1T-tin diselenide was studied in PBE+D3(BJ) (remark: without LO-TO splitting), where its highest phonon wavenumber at q = 0 (without LO–TO splitting) equals 240 cm^-1. Within DFT-PBEsol, a nanosheet of magnesium bromide (remark: without LO-TO splitting) is found to have a highest phonon wavenumber at q = 0 (without LO–TO splitting) of 337 cm^-1. In the lab, MgWO4 (wolframite, P2/c) shows a highest zone-centre phonon of 916.8 cm⁻¹ (highest Raman-active mode (Ag); infrared modes not listed, Raman spectroscopy). magnesium tungstate in I4$_{1}$/amd was studied in DFT-PBEsol (remark: without LO-TO splitting), where its highest phonon wavenumber at q = 0 (without LO–TO splitting) equals 980 cm^-1. RbAu3O2 in P-3m1 was studied in MACE-MPA-0 (machine-learned potential) (remark: without LO-TO splitting), where its highest phonon wavenumber at q = 0 (without LO–TO splitting) equals 466 cm^-1. Within DFT-r2SCAN, magnesium antimonide in P$\bar{3}$m1 (-1% biaxial strain in the (11-20) plane) (remark: without LO-TO splitting) is found to have a highest phonon wavenumber at q = 0 (without LO–TO splitting) of 254 cm^-1. MgB2ZrO6 in R-3 was studied in MACE-MPA-0 (machine-learned potential) (remark: without LO-TO splitting), where its highest phonon wavenumber at q = 0 (without LO–TO splitting) equals 1179 cm^-1. Within DFT-PBEsol, a nanosheet of indium monosulfide (+4.5% uniaxial strain along a shortest lattice vector) (remark: without LO-TO splitting) is found to have a highest phonon wavenumber at q = 0 (without LO–TO splitting) of 281 cm^-1. BeZnS$_{2}$ in R3m was studied in DFT-r2SCAN (remark: without LO-TO splitting), where its highest phonon wavenumber at q = 0 (without LO–TO splitting) equals 571 cm^-1. ordered Hg$_{0.5}$Zn$_{0.5}$Se in P3m1 was studied in Stillinger-Weber (force field) (remark: without LO-TO splitting), where its highest phonon wavenumber at q = 0 (without LO–TO splitting) equals 317 cm^-1. CrNbS$_{2}$O$_{10}$ in P4 was studied in SevenNet-0 (machine-learned potential) (remark: without LO-TO splitting), where its highest phonon wavenumber at q = 0 (without LO–TO splitting) equals 1120 cm^-1. TaIrCoAl in P4mm was studied in DFT-PBEsol (remark: without LO-TO splitting), where its highest phonon wavenumber at q = 0 (without LO–TO splitting) equals 352 cm^-1. InB$_{2}$Sb$_{2}$As in Imm2 was studied in DFT-PBEsol (remark: without LO-TO splitting), where its highest phonon wavenumber at q = 0 (without LO–TO splitting) equals 593 cm^-1. Within DFT-PBEsol, Sr$_{2}$H$_{2}$ClBr in P4mm (at 16 GPa) (remark: without LO-TO splitting) is found to have a highest phonon wavenumber at q = 0 (without LO–TO splitting) of 1141 cm^-1. Within SevenNet-0 (machine-learned potential), HfTi$_{6}$N$_{7}$ in C2/m (remark: without LO-TO splitting) is found to have a highest phonon wavenumber at q = 0 (without LO–TO splitting) of 576 cm^-1. Within GFN1-xTB (tight binding), a nanosheet of copper(I) chloride (remark: without LO-TO splitting) is found to have a highest phonon wavenumber at q = 0 (without LO–TO splitting) of 257 cm^-1. CdLiBi in P4/nmm (on the lattice of MgLiBi) was studied in DFT-PBEsol (remark: without LO-TO splitting), where its highest phonon wavenumber at q = 0 (without LO–TO splitting) equals 310 cm^-1. Ba2SnTiO6 in P4/mmm (+4.5% biaxial strain in the (001) plane, other dimensions held) was studied in DFT-PBE (remark: without LO-TO splitting), where its highest phonon wavenumber at q = 0 (without LO–TO splitting) equals 609 cm^-1. InGaAlSb$_{3}$ in P3m1 (+1.5% biaxial strain in the (0001) plane) was studied in DFT-PBE (remark: without LO-TO splitting), where its highest phonon wavenumber at q = 0 (without LO–TO splitting) equals 298 cm^-1. As measured, MgO (Fm-3m) has a highest zone-centre phonon of 401 cm⁻¹ (rocksalt, powder, IR absorption). Within DFT-r2SCAN, MgO in Fm-3m (remark: without LO-TO splitting) is found to have a highest phonon wavenumber at q = 0 (without LO–TO splitting) of 399 cm^-1. As measured, Ge (P63/mmc) has a highest zone-centre phonon of 299 cm⁻¹ (4-layer polytype, powder, Raman). hexagonal-diamond germanium was studied in DFT (LDA) (remark: without LO-TO splitting), where its highest phonon wavenumber at q = 0 (without LO–TO splitting) equals 297 cm^-1. pyrite-type platinum dibismuthide in Pa$\bar{3}$ was studied in PET-MAD-S 1.6 (machine-learned potential) (remark: without LO-TO splitting), where its highest phonon wavenumber at q = 0 (without LO–TO splitting) equals 138 cm^-1. Within DFT-PBE, Hg$_{2}$ZnS$_{3}$ in I$\bar{4}$m2 (remark: without LO-TO splitting) is found to have a highest phonon wavenumber at q = 0 (without LO–TO splitting) of 273 cm^-1. Measurements on BiNbO4 (Pnna) find a highest zone-centre phonon of 894 cm⁻¹ (powder, Raman scattering at room temperature). bismuth niobate in P$\bar{4}$m2 was studied in DFT-PBEsol (remark: without LO-TO splitting), where its highest phonon wavenumber at q = 0 (without LO–TO splitting) equals 578 cm^-1. Pb2SnSe3 in Immm was studied in DFT (LDA) (remark: without LO-TO splitting), where its highest phonon wavenumber at q = 0 (without LO–TO splitting) equals 141 cm^-1. Within AM05, ordered Zr$_{0.5}$Ti$_{0.5}$H in Pmmm (remark: without LO-TO splitting) is found to have a highest phonon wavenumber at q = 0 (without LO–TO splitting) of 1399 cm^-1. GaVC2 in P63mc was studied in DFT-PBEsol (remark: without LO-TO splitting), where its highest phonon wavenumber at q = 0 (without LO–TO splitting) equals 871 cm^-1. Zr$_{3}$Mo$_{2}$CrN$_{6}$ in P3m1 was studied in SevenNet-0 (machine-learned potential) (remark: not the ground state; without LO-TO splitting), where its highest phonon wavenumber at q = 0 (without LO–TO splitting) equals 633 cm^-1. Within PBEsol+D3, Mg2Zn3O5 in R3m (remark: without LO-TO splitting) is found to have a highest phonon wavenumber at q = 0 (without LO–TO splitting) of 651 cm^-1. Within WC, indium suboxide in Pn$\bar{3}$m (remark: without LO-TO splitting) is found to have a highest phonon wavenumber at q = 0 (without LO–TO splitting) of 320 cm^-1. AsTe in Fm$\bar{3}$m (-1% biaxial strain in the (001) plane) was studied in rev-vdW-DF2 (remark: without LO-TO splitting), where its highest phonon wavenumber at q = 0 (without LO–TO splitting) equals 142 cm^-1. Within PET-OMat-S (machine-learned potential), tungsten mononitride in P$\bar{6}$m2 (on the lattice of NbN) (remark: without LO-TO splitting) is found to have a highest phonon wavenumber at q = 0 (without LO–TO splitting) of 330 cm^-1. NiAs-type PtSn was studied in PET-OMAD-S (machine-learned potential) (remark: without LO-TO splitting), where its highest phonon wavenumber at q = 0 (without LO–TO splitting) equals 187 cm^-1.